Calculated properties

Formula; Space group; System; Functional; Remark; Result; experiment
Bi₂OSe₂; -; neutral Bi vacancy (V_Bi) (4-fold site) in a sheet, 20-atom cell; DFT (r2SCAN); doubtful: the moment doesn't fit the electron count, so bands are partly filled on this k-mesh; "computed widest DOS gap near the Fermi level EF 0.266 eV; computed energy of the lowest unoccupied state relative to the highest occupied state 0.000 eV"; -
AlGa₃Sb₄; P3m1; substitutional Ge impurity at the Sb site (Ge_Sb) (site 1 of 4), 1 in 16; DFT (r2SCAN); -; substitutional energy 0.64 eV; -
Ba2ZrS4; I4/mmm; (100) surface, 12.3 Å film; PET-MAD-S 1.6 (machine-learned potential); -; specific surface energy 0.53 J/m²; -
Cd₅S₂Se₂Te; I4̄m2; -; MACE-MPA-0 (machine-learned potential); -; "arithmetic mean of the Voigt and Reuss shear moduli 13.82 GPa; Young's modulus E in the Hill approximation 37.42 GPa; second-order elastic constant C11 65.35 GPa; second-order elastic constant C12 24.84 GPa; second-order elastic constant C13 37.90 GPa; second-order elastic constant C33 51.88 GPa"; -
Nb; Im-3m; (001) surface, 9.8 Å film; WC; -; computed E_gap 0.00 eV; bulk Nb (Im-3m): band gap 0 eV (a metal, no gap)
NiNd₂O₄; I4/mmm; -; DFT-PBEsol; -; "cell length a 3.828 angstrom; c lattice constant 11.86 angstrom"; a = 3.81, c = 12.31 Å (K2MgF4 type)
PdNiSi2; Pmc21; (010) surface, 5.9 Å film; DFT-PBEsol; -; density of states N(E) averaged over approximately EF ± 0.2 eV 0.570 states/eV per atom; -
D03 LaMg₃; -; -; DFT (r2SCAN); -; atomic volume 26.2 A^3/atom; volume 26.29 Å³/atom (diffraction)
Si; -; -; DFT-PBE; -; bulk modulus B 89 GPa; bulk modulus 97.83 GPa (diamond, single crystal, from stiffness constants)
TaTiSiGe; Pmmn; (100)-oriented surface, 5.4 Å film; DFT-PBE; -; "average distance from each atom to its closest neighbor 2.560 angstrom; vertical distance between the film's topmost and bottommost nuclei 4.040 angstrom; shortest nearest-neighbor distance 2.410 angstrom"; -
Sn; P6₃/mmc; (0001)-oriented surface, 22.6 Å film, hydrogen-capped; DFT (r2SCAN); -; CBM depth below vacuum 4.51 eV; -
SnGe₂SiO₈; Cmmm; neutral O vacancy (V_O) (next to 2 Ge and 1 Sn), 24-atom cell; DFT (r2SCAN); -; "average displacement of first-nearest-neighbor atoms away from the defect site -0.174 angstrom; max. displacement of host atoms 0.684 angstrom"; -